Simulation summary

RbLi2CuS2 in I4/mmm / DFT-HSE06 / lowest ω<sub>opt</sub>(Γ) (< 0 if imaginary): -25.56 cm⁻¹
BaZrN<sub>2</sub> in P4/nmm, No. 129 / MS-B86bl / average volume per atom: 18.4 Å3/atom
BiTlSe<sub>3</sub> in R3m, No. 160 / vdW-DF2 / average volume per atom: 32.6 Å3/atom
Ni<sub>3</sub>Rh in Pm-3m, No. 221 / DFT-PBEsol / average volume per atom: 11.3 Å3/atom
Ba<sub>3</sub>CaTa<sub>2</sub>O<sub>9</sub> in P-3m1, No. 164, shear strain of +4.5% between the [1-100] and [11-20] directions / r²SCAN+SOC / energy relative to the unstrained structure: 7.757 meV/atom / shear stress component: 3.754 GPa
TaTiMo<sub>2</sub>P<sub>4</sub> in Amm2, No. 38 / PET-OMat-S (machine-learned potential) / incompressibility: 182 GPa
lithium niobate-type TiFeO<sub>3</sub> / PBEsol+DMFT / calculated energy gap: 1.55 eV
CuCo2Al3 in P4/mmm / PET-OMat-S (machine-learned potential) / lowest ω<sub>opt</sub>(Γ) (< 0 if imaginary): 126.9 cm⁻¹
Cu<sub>2</sub>Ga<sub>3</sub> in P-3m1, No. 164, fixed Cu<sub>2</sub>Al<sub>3</sub> cell / DFT-HSE06 (remark: without LO-TO splitting) / maximum zone-center phonon frequency (no LO-TO splitting): 232 cm⁻¹
BaPtSi<sub>3</sub> in I4mm, No. 107 / optB86b-vdW / enthalpy of formation: -0.66 eV atom⁻¹
Mg<sub>4</sub>NbPN<sub>6</sub> in Cm, No. 8 / DFT-PBEsol (remark: doubtful) / electron effective mass: 0.93 m0
MnSnO<sub>3</sub> in R-3, No. 148, fixed MgSnO<sub>3</sub> cell / PBEsol+DMFT / highest long-lived on-site d-electron moment in the paramagnetic (PM) phase: 4.838 Bohr magnetons / max. instantaneous d moment: 4.854 Bohr magnetons
BaAs<sub>2</sub>Te<sub>4</sub> in R-3m, No. 166 / DFT (LDA) / incompressibility: 52 GPa
Sc<sub>2</sub>O<sub>2</sub>IBr in C2/m, No. 12 / r²SCAN+D3(BJ)-ATM / enthalpy of formation: -3.04 eV atom⁻¹
VMoSi<sub>4</sub> in C2/m, No. 12 / HSE12 / mean density of states in a window of roughly ±0.4 eV centred on E<sub>F</sub>: 0.254 states/eV per atom
CsKS<sub>2</sub> in Imm2, No. 44 / AM05 / calculated direct band gap: 2.084 eV
alpha-Ta<sub>2</sub>C / HISS (remark: doubtful) / average band velocity magnitude at E<sub>F</sub>: 5.380 10⁵ m/s
LaYO<sub>2</sub> in R-3m, No. 166, at p = 4.5 GPa / SevenNet-0+D3(BJ) (machine-learned potential) / average volume per atom: 19.7 Å3/atom
Cs<sub>3</sub>KH<sub>4</sub> in Cmmm, No. 65 / r²SCAN+D3(BJ) / enthalpy of formation: -0.28 eV atom⁻¹
PtB in C2/m / DFT (LDA) / average volume per atom: 11.3 Å3/atom; vs measured: PtB (P63/mmc): volume 9.91 Å³/atom (diffraction)
Mg3La in Fm-3m / DFT-r2SCAN / lattice parameter along the a axis: 7.501 Å / crystallographic density D<sub>x</sub>: 3.334 g cm⁻³ / mean distance to the closest neighbouring atom: 3.248 Å; vs measured: a = 7.468 Å (cubic BiF3-type, single crystal, powder X-ray diffraction)
Sc<sub>4</sub>BiSb<sub>3</sub>Se<sub>4</sub> in I4mm, No. 107 / DFT-HSE06 / average volume per atom: 24.3 Å3/atom
InGeCrF<sub>6</sub> in P3, No. 143, -0.75% uniaxial strain parallel to [11-20] / r²SCAN+rVV10 (remark: doubtful) / energy relative to the unstrained structure: 0.154 meV/atom / uniaxial stress (tension positive): -0.424 GPa
Pt<sub>2</sub>CdAl in P4/mmm, No. 123, fixed Pt<sub>2</sub>CdZn cell / LDA (VWN)+SOC / calculated energy gap: 0.00 eV